DFT results

With DFT (PBEsol), we obtain for Mn4Fe2GeSi [P-4m2] (-2.4% biaxial strain in the (001) plane) (remark: doubtful) a lattice constant a of 3.851 Å, a lattice constant c of 5.747 Å, a density of 8.419 g/cm³, a mean distance to the nearest neighbour of 2.393 Å, a shortest distance from Mn to its first shell of neighbours of 2.384 Å and a longest distance from Mn to its first shell of neighbours of 2.936 Å. With DFT (r2SCAN), we obtain for RuCoSi4 [R-3m] (at 15 GPa) a lattice constant a of 3.685 Å, a lattice constant c of 39.07 Å, a density of 5.904 g/cm³, a mean distance to the nearest neighbour of 2.279 Å, a shortest distance from Si to its first shell of neighbours of 2.195 Å and a longest distance from Si to its first shell of neighbours of 2.617 Å. In experiments on C11H13ClN2O (P-1), a = 7.348, b = 8.642, c = 9.832 Å (single crystal, 296 K, single-crystal X-ray diffraction, on the paper's own axes). With HSE06+D3, we obtain for triclinic C11H13ClN2O [P-1, #2] (+1% uniaxial strain along [100]) a lattice constant a of 7.262 Å, a lattice constant b of 8.557 Å, a lattice constant c of 9.757 Å, a density of 1.382 g/cm³, a mean distance to the nearest neighbour of 1.155 Å and a shortest distance from O to its first shell of neighbours of 1.004 Å. Calculations on monoclinic LiLa2RuO6 [C2/m, #12] (-1.2% biaxial strain in the (001) plane) with hybrid DFT (HSE06) yield a lattice constant a of 9.516 Å, a lattice constant b of 5.416 Å, a lattice constant c of 5.612 Å, a density of 6.741 g/cm³, a mean distance to the nearest neighbour of 2.029 Å and a shortest distance from La to its first shell of neighbours of 2.370 Å. In the lab, unstrained Bi2Te3 (hexagonal, R-3m) shows a density of 7.859 g/cm³ (298 K). In the lab, unstrained Bi2Te3 (trigonal, layered, R-3m) shows a = 4.38, c = 30.36 Å. Calculations on tellurobismuthite (dibismuth tritelluride) (+2.4% uniaxial strain along [0001]) with HSE06+D3 yield a lattice constant a of 4.363 Å, a lattice constant c of 31.92 Å, a density of 7.580 g/cm³, a mean distance to the nearest neighbour of 3.085 Å, a shortest distance from Te to its first shell of neighbours of 3.045 Å and a longest distance from Te to its first shell of neighbours of 3.248 Å. With hybrid DFT (HSE06), we obtain for monoclinic Ba2LaNbO6 [C2/m, #12] (-1.5% uniaxial strain along [010]) a lattice constant a of 10.52 Å, a lattice constant b of 5.984 Å, a lattice constant c of 6.180 Å, a density of 6.286 g/cm³, a mean distance to the nearest neighbour of 2.172 Å and a shortest distance from Nb to its first shell of neighbours of 1.989 Å. With DFT (r2SCAN), we obtain for hexagonal Zr5Sb4 [P63/mcm, #193] (-1% biaxial strain in the (11-20) plane) a lattice constant a of 8.770 Å, a lattice constant c of 5.898 Å, a density of 7.899 g/cm³, a mean distance to the nearest neighbour of 2.902 Å, a shortest distance from Zr to its first shell of neighbours of 2.867 Å and a longest distance from Zr to its first shell of neighbours of 3.114 Å. Experimentally, C18H12N4 (P-1) has a = 6.389, b = 7.608, c = 8.311 Å (single crystal, 295 K, single-crystal X-ray diffraction, on the paper's own axes). With HSE06+D3, we obtain for triclinic C18H12N4 [P-1, #2] (at 0.5 GPa) a lattice constant a of 6.333 Å, a lattice constant b of 7.397 Å, a lattice constant c of 8.018 Å, a density of 1.338 g/cm³, a mean distance to the nearest neighbour of 1.139 Å and a shortest distance from H to its first shell of neighbours of 1.081 Å. In the lab, HgO (Pnma) shows a = 6.613, b = 5.521, c = 3.522 Å (diffraction, on the paper's own axes) and a density of 11.14 g/cm³ (298 K). Calculations on orthorhombic mercury monoxide with r2SCAN+D3(BJ) yield a lattice constant a of 6.687 Å, a lattice constant b of 5.492 Å, a lattice constant c of 3.535 Å, a density of 11.09 g/cm³, a mean distance to the nearest neighbour of 2.057 Å and a shortest distance from O to its first shell of neighbours of 2.057 Å. As measured, Ge (P63/mmc) has a = 3.99, c = 13.107 Å (4-layer polytype, powder X-ray diffraction refinement). As measured, Ge (diamond, Fd-3m) has a density of 5.32 g/cm³ (298 K). Calculations on 4H-Ge [P63/mmc] with DFT (r2SCAN) yield a lattice constant a of 4.000 Å, a lattice constant c of 13.13 Å, a density of 5.302 g/cm³, a mean distance to the nearest neighbour of 2.450 Å, a shortest distance from Ge to its first shell of neighbours of 2.448 Å and a longest distance from Ge to its first shell of neighbours of 2.472 Å. With DFT (r2SCAN), we obtain for trigonal Ti3TaTl2C2 [P3m1, #156] (at 1.5 GPa) a lattice constant a of 3.149 Å, a lattice constant c of 14.16 Å, a density of 10.34 g/cm³, a mean distance to the nearest neighbour of 2.351 Å, a shortest distance from C to its first shell of neighbours of 2.120 Å and a longest distance from C to its first shell of neighbours of 2.187 Å. Measurements on Ca3SiO5 (alite) find a density of 3.21 g/cm³. With DFT (r2SCAN), we obtain for tetragonal Ca3SiO5 (C3S) [I4/mcm, #140] a lattice constant a of 6.475 Å, a lattice constant c of 10.50 Å, a density of 3.444 g/cm³ and a mean distance to the nearest neighbour of 1.969 Å. With DFT (r2SCAN), we obtain for orthorhombic In4P2BiSb [Pmm2, #25] (-1.5% uniaxial strain along [100]) a lattice constant a of 4.358 Å, a lattice constant b of 8.873 Å, a lattice constant c of 6.355 Å, a density of 5.757 g/cm³, a mean distance to the nearest neighbour of 2.662 Å and a shortest distance from Bi to its first shell of neighbours of 2.850 Å. Calculations on tetragonal ordered BaIn2.5Al1.5 [P-4m2, #115] (at 1.5 GPa) with DFT (r2SCAN) yield a lattice constant a of 4.785 Å, a lattice constant c of 11.65 Å, a density of 5.787 g/cm³, a mean distance to the nearest neighbour of 2.952 Å, a shortest distance from Al to its first shell of neighbours of 2.704 Å and a longest distance from Al to its first shell of neighbours of 2.776 Å. With DFT (r2SCAN), we obtain for orthorhombic Mo3Ru3AgAl [Pmm2, #25] a lattice constant a of 4.890 Å, a lattice constant b of 4.998 Å, a lattice constant c of 4.873 Å, a density of 10.12 g/cm³ and a mean distance to the nearest neighbour of 2.457 Å. Calculations on cubic TiCoPtAl [F-43m, #216] with DFT (r2SCAN) yield a lattice constant a of 6.067 Å, a density of 9.779 g/cm³ and a mean distance to the nearest neighbour of 2.627 Å. With DFT (r2SCAN), we obtain for trigonal In2Sn7 [P-31m, #162] a lattice constant a of 5.791 Å, a lattice constant c of 8.449 Å, a density of 7.178 g/cm³ and a mean distance to the nearest neighbour of 3.333 Å. With DFT (r2SCAN), we obtain for hexagonal Ti2ZrRuN4 [P-6m2, #187] (at 9 GPa) a lattice constant a of 2.945 Å, a lattice constant c of 10.80 Å, a density of 7.041 g/cm³, a mean distance to the nearest neighbour of 2.123 Å, a shortest distance from Ru to its first shell of neighbours of 2.251 Å and a longest distance from Ru to its first shell of neighbours of 2.251 Å. Calculations on tetragonal Pd20AgAu3 [I4/mmm, #139] with DFT (r2SCAN) yield a lattice constant a of 5.565 Å, a lattice constant c of 23.75 Å, a density of 12.76 g/cm³, a mean distance to the nearest neighbour of 2.762 Å, a shortest distance from Ag to its first shell of neighbours of 2.783 Å and a longest distance from Ag to its first shell of neighbours of 2.851 Å. With DFT (PBEsol), we obtain for CoPd5 [R32] a lattice constant a of 4.693 Å, a lattice constant c of 13.34 Å, a density of 11.57 g/cm³, a mean distance to the nearest neighbour of 2.702 Å, a shortest distance from Co to its first shell of neighbours of 2.709 Å and a longest distance from Co to its first shell of neighbours of 2.714 Å. Calculations on TiFe3Al2 [P4/mmm] (-1.2% biaxial strain in the (001) plane) with DFT (PBEsol) yield a lattice constant a of 2.847 Å, a lattice constant c of 8.641 Å, a density of 6.388 g/cm³, a mean distance to the nearest neighbour of 2.470 Å, a shortest distance from Ti to its first shell of neighbours of 2.479 Å and a longest distance from Ti to its first shell of neighbours of 2.479 Å. With DFT (PBEsol), we obtain for Ba2AuZn2Sb3 [P63/mmc] (at 0.5 GPa) a lattice constant a of 4.632 Å, a lattice constant c of 24.73 Å, a density of 6.993 g/cm³, a mean distance to the nearest neighbour of 2.898 Å and a mean distance from the Ba site to its 12 nearest neighbours of 3.598 Å. Calculations on orthorhombic MgCd2SnO4 [Imm2, #44] with r2SCAN+rVV10 yield a lattice constant a of 5.673 Å, a lattice constant b of 5.831 Å, a lattice constant c of 7.738 Å, a density of 5.603 g/cm³ and a mean distance to the nearest neighbour of 2.083 Å. With DFT (PBEsol), we obtain for CoFe2Ni5 [Cmmm] a lattice constant a of 4.898 Å, a lattice constant b of 7.049 Å, a lattice constant c of 4.902 Å, a density of 9.108 g/cm³ and a mean distance to the nearest neighbour of 2.445 Å.